## FePt5 (Cmmm)
PET-OMat-S (machine-learned potential) results
V/N: 15 Å^3/atom

## GaAlN2 (Pmmn), (100) biaxial strain, ε = -3%
DFT-PBEsol results
V/N: 8 Å^3/atom

## hexagonal CdS
PET-MAD-S 1.6 (machine-learned potential) results
V/N: 25 Å^3/atom
experimental value: volume 25.12 Å³/atom (diffraction)

## AgIn2NiBiSb (C2), 4 GPa
hybrid DFT (HSE06) results
V/N: 21 Å^3/atom

## Hf2Zr2Al3 (P6/mmm)
BLYP results
V/N: 20 Å^3/atom

## Na2SrSnTe4 (I-42m)
PET-MAD-S 1.6 (machine-learned potential) results
V/N: 32 Å^3/atom

## Ca6Se5 (C2/m)
DFT (LDA) results
V/N: 26 Å^3/atom

## ScIrGa2 (Cmcm)
DFT (r2SCAN) results
V/N: 17 Å^3/atom

## YAg2Si2 (I4/mmm)
WC results
V/N: 18 Å^3/atom

## Sr2GeO4 (I4/mmm)
MACE-MPA-0 (machine-learned potential) results
V/N: 13 Å^3/atom

## K3HfZr2Te6 (Cm)
hybrid DFT (HSE06) results
V/N: 31 Å^3/atom

## Cd4S3Te (P-4m2)
PBEsol+D3 results
V/N: 26 Å^3/atom

## Ga5N2As3 (R3m), at 9 GPa
hybrid DFT (HSE06) results
V/N: 17 Å^3/atom

## BaZrCo2 (P4/mmm)
MACE-MPA-0 (machine-learned potential) results
V/N: 21 Å^3/atom

## HfPdCuSi2 (I-4m2)
DFT (r2SCAN) results
V/N: 15 Å^3/atom

## hcp Au (P63/mmc), -1% axial strain in the [11-20] direction
DFT-PBEsol results
V/N: 17 Å^3/atom
experimental value: unstrained Au (P63/mmc): volume 17.77 Å³/atom (diffraction)

## InGa2AlAs4 (Amm2), -3% axial strain in the [100] direction
DFT-PBEsol results
V/N: 24 Å^3/atom

## SnWS4 (P2/m)
BEEF-vdW results
V/N: 24 Å^3/atom

## SrPdRuGe2 (I-4m2)
DFT (r2SCAN) results
V/N: 19 Å^3/atom

## Ba2CuO3 (Immm), -0.75% biaxial strain in the (001) plane
MACE-MPA-0 (machine-learned potential) results
V/N: 17 Å^3/atom

## BaSr5SSe3Te2 (Cm)
DFT (r2SCAN) results
V/N: 33 Å^3/atom

## Rb2PbCd2Te4 (C2/m)
HISS results
V/N: 37 Å^3/atom

## SrNiSi (P4/nmm)
hybrid DFT (HSE06) results
V/N: 24 Å^3/atom

## Ga3BN4 (P-43m)
DFT-PBEsol results
V/N: 10 Å^3/atom

## FrK3Br4 (Cmmm)
PBEsol+D4+SOC results
V/N: 38 Å^3/atom

## Ba2Pd2SiGe5 (Amm2)
BLYP results
V/N: 24 Å^3/atom

## TiNbRu (I4mm)
r²SCAN+SOC results
V/N: 16 Å^3/atom

## Mg3MoP4 (Pmn21), -0.5% axial strain in the [100] direction
PET-OMAD-S (machine-learned potential) results
V/N: 23 Å^3/atom

## Mo3Ir (Pm-3n), +2% uniaxial strain along [111]
DFT-PBEsol results
V/N: 15 Å^3/atom

## CaMgSbH (P4/nmm)
hybrid DFT (HSE06) results
V/N: 21 Å^3/atom

## LaScO2 (R-3m), at 12 GPa
PBEsol+U results
V/N: 17 Å^3/atom

## Rb2TiCl4Br2 (I4/mmm), (001) biaxial strain, ε = +1.6%
SCAN0 results
V/N: 29 Å^3/atom